Task: estimate the PW91 result for B1 tin carbide (remark: without LO-TO splitting).
Answer: top zone-centre optical mode 180 cm-1

Task: estimate the AM05 result for lithium tantalate (R-3c, No. 167) (16 GPa).
Answer: electron band mass 0.65 mₑ

Q: What does MACE-MPA-0 (machine-learned potential) give for Pd<sub>4</sub>GeV (P-6m2, No. 187)?
A: The G<sub>H</sub> is 28.40 GPa, the VRH-averaged elastic modulus E is 80.17 GPa, the elastic stiffness coefficient c<sub>11</sub> is 206.9 GPa, the elastic stiffness coefficient c<sub>12</sub> is 163.4 GPa, the elastic stiffness coefficient c<sub>13</sub> is 96.29 GPa and the elastic stiffness coefficient c<sub>33</sub> is 236.6 GPa.

Task: estimate the DFT-r2SCAN result for TiNbN<sub>2</sub> (P-6m2, No. 187) (4 GPa) (remark: without LO-TO splitting).
Answer: top zone-centre optical mode 688 cm-1

Task: estimate the DFT-PBEsol result for palladium (Fm-3m, No. 225) (-3% (110) biaxial strain, out-of-plane dimension fixed).
Answer: average nearest-neighbour interatomic distance 2.657 Å, shortest Pd nearest-neighbour distance 2.657 Å and d<sub>max</sub> from Pd to its first coordination shell 2.739 Å

Q: What does WC give for CsAuCuCl3 (Ama2) (+1.6% uniaxial strain along [100], other dimensions held)?
A: The computed minimum vertical band gap is 1.247 eV.

Q: What does revPBE give for CoPdGe2 (P21) (on the lattice of RuPdGe2)?
A: The electronic density of states near the Fermi level (within about 0.2 eV) is 0.519 states/eV per atom.

Task: estimate the DFT-PBEsol result for PtNiSi (F-43m) (+3% biaxial strain in the (110) plane) (remark: doubtful).
Answer: total energy per atom referenced to zero strain 14.68 meV per atom

Q: What does PBE0 give for Pb<sub>2</sub>TiSnO<sub>6</sub> (P4/mmm, No. 123)?
A: The computed minimum vertical band gap is 3.778 eV.

Task: estimate the SevenNet-l3i5 (machine-learned potential) result for NiAl6 (R-3m) (-1.2% biaxial strain in the (0001) plane).
Answer: volume per atom 15.1 Å^3/atom

Q: What does DFT-r2SCAN give for cubic indium(III) nitride?
A: The volume per atom is 15.7 Å^3/atom.
Experiment gives InN (P63mc) a volume of 15.39 Å³/atom (diffraction).

Task: estimate the PET-OMat-S (machine-learned potential) result for MnNiAsBr (P3m1, No. 156) (12 GPa).
Answer: volume per atom 15.0 Å^3/atom